* intermetallic Ir2AgCu4 (space group R3m, #160): BEEF-vdW (remark: doubtful: it includes the strain energy of another functional's geometry) E_f 0.13 eV/atom
* platinum palladium nickel germanide PtPd2NiGe4 (space group Pm, #6), ε = +4.5% along [001], all other strain components zero: PBEsol electronic DOS in a window of about ±0.2 eV centered on the Fermi energy 0.334 states/eV per atom, E_strained − E_unstrained 16.94 meV atom⁻¹, axial stress under uniaxial loading (tensile positive) 7.981 GPa
* intermetallic MoAl5 (space group R-3c, #167): SCAN (remark: doubtful: it includes the strain energy of another functional's geometry) energy relative to the P321 phase 2.55 meV atom⁻¹
* intermetallic RuMo4Ni (space group P3m1, #156): vdW-DF-cx electronic DOS in a window of about ±0.2 eV centered on the Fermi energy 0.977 states/eV per atom
* MoW2C (space group Cmcm): PET-OMat-S (machine-learned potential) Voigt–Reuss–Hill shear modulus 82.13 GPa, Hill Young's modulus EH 225.7 GPa, Hill-averaged Poisson ratio 0.374, aggregate compressional wave velocity VP 5.198 km/s, isotropic aggregate VS 2.333 km/s, Debye temperature derived from elastic moduli 332.5 K
* NiBr2 (space group Pa-3): r2SCAN (remark: not the ground state; doubtful) cell volume per atom 20.2 Å3/atom; vs observed: NiBr2 (R-3m): volume = 24.21 Å³/atom (diffraction)
* BiAs7S12 (space group Pm, #6): N12 average electron effective mass 0.39 m_e
* Zn2SbTi3O8 (space group R-3m, #166), biaxially strained by +2% in the (10-10) plane: HSE12+SOC calculated electronic band gap 0.00 eV
* gallium aluminum nitride Ga3AlN4 (space group P3m1, #156), uniaxial strain ∥ [0001]: +0.8%: PET-MAD-S 1.6 (machine-learned potential) E_strained − E_unstrained 0.813 meV atom⁻¹, axial stress under uniaxial loading (tensile positive) 2.832 GPa
* Ta2Na2Se3S (space group P3m1, #156), biaxially strained by +2% in the (0001) plane: LDA calculated electronic band gap 0.44 eV
* manganese iron germanide MnFe6Ge6 (space group P6/mmm, #191), uniaxial strain ∥ [11-20]: +1%: PBEsol total magnetic moment per atom 0.93 μB/atom
* wurtzite-stannite copper zinc silicon sulfide: PBEsol average electron effective mass 0.21 m_e